PBE+D3(BJ) run on MoW3S6Se2 [Cm], +1.6% uniaxial strain along [001] (remark: doubtful) finished: electron effective mass m* = 0.55 m_0
PBE+D3(BJ) run on MoAsI [Pnma], +0.5% biaxial strain in the (001) plane finished: longest As–X distance (X = first-shell neighbor) = 2.897 angstrom, out-of-plane strain ε_⊥ for the (001) orientation = -0.258 %
PET-OMAD-S (machine-learned potential) run on ZnPbSSe [P3m1] finished: atomic volume = 28 Å³/atom
r²SCAN run on Ti2HfSr3O9 [No. 123], +2.4% uniaxial strain along [001], other dimensions held finished: average nearest-neighbor distance = 2.149 angstrom, shortest O–neighbor distance in the first coordination shell = 1.968 angstrom, longest O–X distance (X = first-shell neighbor) = 2.133 angstrom
PBEsol run on ordered In0.5Al0.5P [No. 156], on the lattice of InAlAs2 finished: compression modulus = 45 GPa
MACE-MPA-0 (machine-learned potential) run on GaAl2BP4 [Pm], +2% biaxial strain in the (001) plane, other dimensions held finished: strain energy per atom = 9.396 meV atom⁻¹, half-trace of the in-plane stress tensor (compression negative) = 3.949 GPa
PBE+D3 run on Sb2Se2Te [No. 166] finished: atomic volume = 30 Å³/atom; vs lab value: Sb2Se2Te (R3m): volume = 28.79 Å³/atom (diffraction)
PBEsol run on IrSb3 [No. 204], -2.4% uniaxial strain along [111] (remark: without LO-TO splitting) finished: highest optical phonon frequency at Γ = 219 1/cm